Calculated properties

| Compound | Space group | System | Functional | Remark | Highest Γ-point phonon frequency [cm⁻¹] | lab value |
|---|---|---|---|---|---|---|
| CsPbCO3F | P-6m2 | - | r2SCAN | without LO-TO splitting | 1423 | highest zone-centre phonon 1407 cm⁻¹ (vibrational spectroscopy) |
| trigonal Pb2SnS2Se | P3m1 | - | r2SCAN | without LO-TO splitting | 231 | - |
| trigonal ZnHfN2 | P3m1 | - | PBEsol | without LO-TO splitting | 696 | - |
| rhombohedral ordered Ca2NCl0.5I0.5 | R-3m | under biaxial strain of -2.4% in the (11-20) plane | PBEsol | without LO-TO splitting | 499 | - |
| rhombohedral SrCO3 | R3m | -1% strain applied along the [1-100] axis | PBEsol | without LO-TO splitting | 1432 | unstrained SrCO3 (Pnma): highest zone-centre phonon 1546 cm⁻¹ (298 K, Raman spectroscopy) |
| CrIr5 | Cmmm | - | r2SCAN | without LO-TO splitting | 254 | - |
| 1T-NbTe2 | P-3m1 | at 1 GPa | rVV10 | without LO-TO splitting | 246 | NbTe2 (monoclinic distorted 1T, C2/m) at ambient pressure: highest zone-centre phonon 254.1 cm⁻¹ (Raman spectroscopy) |
| Cs3Li3Bi2 | R-3m | - | MACE-MPA-0 (machine-learned potential) | without LO-TO splitting | 404 | - |
| tetragonal YPt2Cu | P4/mmm | - | PBEsol | without LO-TO splitting | 210 | - |
| CsTlIn2Br4 | P2/m | on the lattice of CsTlIn2I4 | r2SCAN | without LO-TO splitting | 78 | - |
| orthorhombic LiSi2P3 | Imm2 | - | PBEsol+D3(BJ) | without LO-TO splitting | 535 | - |
| YCu3Zn2 | Cmmm | - | PBEsol | without LO-TO splitting | 273 | - |